{"compound": "black P", "space_group": "Cmce", "system": "-2.25% uniaxial strain along [100], other dimensions held", "method": "HSE06+D3(BJ)", "remark": "without LO-TO splitting", "top zone-centre optical mode [cm⁻¹]": 512, "measured": "unstrained P (orthorhombic A17 black phosphorus, Cmce): highest zone-centre phonon = 467 cm⁻¹ (Raman)"}
{"compound": "orthorhombic ordered PbS₀.₂₅Se₀.₂₅Te₀.₅", "space_group": "Pmm2", "method": "DFT (PBEsol)", "remark": "doubtful: the gap is so narrow that the bands may be inverted", "effective mass of electrons [m_0]": 0.13}
{"compound": "tetragonal Cu₂IrZn", "space_group": "P4/mmm", "method": "WC", "density of states within about 0.2 eV of the Fermi energy [states/eV per atom]": 0.485, "Fermi velocity averaged over the Fermi surface [10⁵ m/s]": 5.112}
{"compound": "hexagonal CaScS₂", "space_group": "P6₃/mmc", "method": "DFT (PBEsol)", "bulk modulus [GPa]": 82}
{"compound": "monoclinic LaSi₄Ge", "space_group": "Cm", "method": "PET-OMAD-S (machine-learned potential)", "E_form [eV/atom]": -0.2}
{"compound": "monoclinic Ag₂Cu₃Al₂", "space_group": "C2/m", "method": "HSE12", "remark": "without LO-TO splitting", "top zone-centre optical mode [cm⁻¹]": 259}
{"compound": "monoclinic PtSeS", "space_group": "P2/m", "method": "rVV10", "remark": "without LO-TO splitting", "top zone-centre optical mode [cm⁻¹]": 314}
{"compound": "orthorhombic VCrPt₄", "space_group": "Pmmm", "system": "-3% uniaxial strain along [010]", "method": "PBEsol+DMFT", "computed Eg [eV]": 0.0}
{"compound": "tetragonal AgIn₃As₂Te₂", "space_group": "P4̄m2", "method": "r2SCAN meta-GGA", "softest optical mode frequency at q = 0 (negative if unstable) [cm⁻¹]": 27.29}
{"compound": "rhombohedral KRhSe₂", "space_group": "R3̄m", "method": "DFT (PBEsol)", "softest optical mode frequency at q = 0 (negative if unstable) [cm⁻¹]": 103.3}
{"compound": "cubic CaCu₄Cd", "space_group": "F4̄3m", "method": "MACE-MPA-0 (machine-learned potential)", "softest optical mode frequency at q = 0 (negative if unstable) [cm⁻¹]": 83.67}
{"compound": "monoclinic ordered Ba₀.₂₅Sr₀.₅Ca₀.₂₅Te", "space_group": "P2/m", "method": "DFT (PBEsol)", "softest optical mode frequency at q = 0 (negative if unstable) [cm⁻¹]": 45.48, "ε∞ (isotropic average)": 6.426, "polarization-averaged long-wavelength refractive index": 2.535}
{"compound": "orthorhombic ordered Zr₀.₅Ti₁.₅N", "space_group": "Amm2", "method": "SevenNet-0 (machine-learned potential)", "E_form [eV/atom]": -1.3}
{"compound": "ZnIn2Se4", "space_group": "P-42m", "system": "-2% biaxial strain in the (001) plane", "method": "optB88-vdW+U", "V/N [Å^3/atom]": 27, "measured": "unstrained ZnIn2Se4 (I-4): volume = 26.60 Å³/atom (diffraction)"}
{"compound": "monoclinic ordered CdGe₀.₅Si₀.₅AsP", "space_group": "C2", "method": "PET-OMAD-S (machine-learned potential)", "isotropic aggregate VS [km/s]": 2.551, "Debye temperature ΘD from the average sound velocity [K]": 298.9}
{"compound": "LaSc2S3", "space_group": "P-3m1", "method": "r2SCAN meta-GGA", "crystal density [g/cm^3]": 4.477, "average nearest-neighbour interatomic distance [Å]": 2.659, "lattice constant a [Å]": 3.793, "cell length c [Å]": 9.677, "average nearest-neighbor distance at the 6-coordinate La site [Å]": 2.924}
{"compound": "tetragonal HfNb₂Au", "space_group": "P4/mmm", "method": "r2SCAN meta-GGA", "softest optical mode frequency at q = 0 (negative if unstable) [cm⁻¹]": 69.26}
{"compound": "monoclinic Y₇ScO₄", "space_group": "C2", "method": "HSE06 hybrid DFT", "computed Eg [eV]": 0.0}
{"compound": "A15 Ta₃Au", "space_group": "Pm3̄n", "system": "+0.5% uniaxial strain along [001]", "method": "DFT-LDA", "density of states within about 0.2 eV of the Fermi energy [states/eV per atom]": 1.429}
{"compound": "trigonal InAl₂NAs₂", "space_group": "P3m1", "method": "PET-OMAD-S (machine-learned potential)", "G_VRH [GPa]": 35.77, "polycrystalline Young's modulus (Hill) [GPa]": 93.28, "second-order elastic constant C11 [GPa]": 137.0, "second-order elastic constant C12 [GPa]": 53.31, "second-order elastic constant C13 [GPa]": 44.13, "second-order elastic constant C33 [GPa]": 156.5}
{"compound": "tetragonal ordered Si₀.₅Ge₀.₁Sn₀.₄", "space_group": "I4̄m2", "method": "DFT (PBEsol)", "remark": "without LO-TO splitting", "top zone-centre optical mode [cm⁻¹]": 361}
{"compound": "orthorhombic Y₂C", "space_group": "Cmcm", "method": "SOGGA", "E_form [eV/atom]": -0.2}
{"compound": "rhombohedral ZrSn₂S₃Se₃", "space_group": "R3", "method": "r²SCAN+D3(BJ)", "directionally averaged hole effective mass (harmonic mean) [m_0]": 0.456}
{"compound": "tetragonal ordered Zn₀.₂Hg₀.₈Se₀.₄Te₀.₆", "space_group": "I4̄m2", "method": "r2SCAN meta-GGA", "softest optical mode frequency at q = 0 (negative if unstable) [cm⁻¹]": 12.24}
{"compound": "trigonal MgCu₂S₂", "space_group": "P3̄m1", "method": "r2SCAN meta-GGA", "computed direct band gap [eV]": 1.545}
{"compound": "hexagonal NbPtZn", "space_group": "P6̄m2", "method": "PBEsol+DMFT", "largest long-lived d-shell local moment in the paramagnetic state [Bohr magnetons]": 0.080, "largest instantaneous d-shell magnetic moment [Bohr magnetons]": 1.761, "quasiparticle mass enhancement factor m*/mb": 1.090}
{"compound": "rhombohedral ordered Cd₀.₂Zn₀.₈Se₀.₈Te₀.₂", "space_group": "R3m", "system": "at 2 GPa", "method": "CHGNet 0.3.0 (machine-learned potential)", "V/N [Å^3/atom]": 25}
{"compound": "CaLa2Cu", "space_group": "P4/mmm", "method": "DFT (PBEsol)", "V/N [Å^3/atom]": 31}
{"compound": "orthorhombic BaScCuTe₃", "space_group": "Cmcm", "method": "HSE06 hybrid DFT", "computed direct band gap [eV]": 1.278}
{"compound": "TiNb2Mo3", "space_group": "Cmmm", "method": "HSEsol", "density of states within about 0.2 eV of the Fermi energy [states/eV per atom]": 0.691}
{"compound": "tetragonal LaZnGa₂", "space_group": "P4/mmm", "method": "r2SCAN meta-GGA", "V/N [Å^3/atom]": 22}
{"compound": "Cs2NaInCl6", "space_group": "Fm-3m", "system": "on the lattice of Cs2AgInCl6", "method": "r2SCAN meta-GGA", "computed direct band gap [eV]": 3.764, "measured": "unstrained Cs2NaInCl6 (Fm-3m): optical gap = 4.9 eV (powder, UV-vis absorption)"}